crystal	symmetry	case	observed	functional	remark	volume [Å³ per atom]
Al3AuO6	P-1	at 6 GPa	-	SevenNet-0 (machine-learned potential)	-	10.0
gamma-CuTi-type TiAg	-	+1.6% uniaxial deformation along [110]	unstrained TiAg (P4/mmm): volume = 17.17 Å³/atom (diffraction)	HSE	-	17.3
Sr2GePtO6	Fm-3m	-	-	GGA-PBEsol	-	11.8
cinnabar-type HgTe	-	-1.2% uniaxial deformation along [0001]	unstrained HgTe (F-43m): volume = 33.70 Å³/atom (diffraction)	HSE	-	33.2
Mg2Ni2Si3	C2/m	+2% uniaxial deformation along [100]	-	r²SCAN	-	14.1
Gd3SnN	Pm-3m	-	-	MACE-MPA-0 (machine-learned potential)	-	23.0
PbCdSn4S6	P2/m	at 4 GPa	-	MACE-MPA-0 (machine-learned potential)	-	23.2
InCu2Sn4	R-3m	-	-	PET-OMat-S (machine-learned potential)	-	23.7
CaYLi2Pb2	P-3m1	-	-	HSE12s	-	25.2
YAuPb	P63/mmc	-	YAuPb (F-43m): volume = 25.39 Å³/atom (diffraction)	SevenNet-0 (machine-learned potential)	doubtful: it relaxed to a cell whose proportions differ from the given one's by over 8%	24.2
Cd2HgZnS4	Pm	-1.5% biaxial strain in the (001) plane	-	GGA-PBEsol	-	23.1
In2TeSe	Fmmm	-0.75% biaxial strain in the (010) plane	-	r²SCAN	-	30.8
La3Mg4Lu	P4/mmm	+1.5% (001) biaxial strain	-	r2SCAN+D4	-	29.9
CsAgCdTe2	I-4m2	-	-	HSE	-	34.7
Al6C3N2	R-3m	-	volume = 11.08 Å³/atom (diffraction)	r²SCAN	-	11.2
RuIrNi2Al4	Pmm2	+2.25% biaxial strain in the (001) plane	-	PET-OMat-S (machine-learned potential)	-	13.2
1T-ZrTe2	-	-	-	r2SCAN+D3(BJ)	-	30.7
TiVIr6	P-6m2	at 10 GPa	-	HSE	-	13.5
Ba2PbS3	P-3m1	-	-	PBEsol+D3(BJ)	-	28.9
GaAlPAs	Pmm2	-	-	LDA	-	21.1
Co2CuAl3	P4/mmm	-0.75% (100) biaxial strain	-	r2SCAN+rVV10	-	11.6
BC8 Si	-	+3.6% uniaxial deformation along [001]	unstrained Si (Ia-3): volume = 18.26 Å³/atom (diffraction)	GFN1-xTB (tight binding)	-	20.6
CaN6	Fddd	-	-	HSE	-	13.5
1T-Sc2CCl2	-	-	-	MACE-MPA-0+D3(BJ) (machine-learned potential)	-	17.9
La2Ru3CoPb4	P-4m2	-	-	vdW-DF3-opt2	-	23.1
Ru8Cu	I4/mmm	-	-	r2SCAN+rVV10	-	13.3
VRhCoPt	Pmmm	-	-	LDA	-	12.5
In7P2As3Sb2	R3m	+1.5% uniaxial deformation along [0001]	-	PET-OMat-S (machine-learned potential)	-	30.9
AuInO2	P63/mmc	-	-	optPBE-vdW	-	15.4
LiMn3O6	C2/m	-	-	CHGNet 0.3.0 (machine-learned potential)	-	11.6
Sr2Cu3O5	Cmmm	-0.8% uniaxial deformation along [100]	-	r²SCAN	-	13.1
W3ZrS7Te	P3m1	at 1 GPa	-	rev-vdW-DF2	-	19.3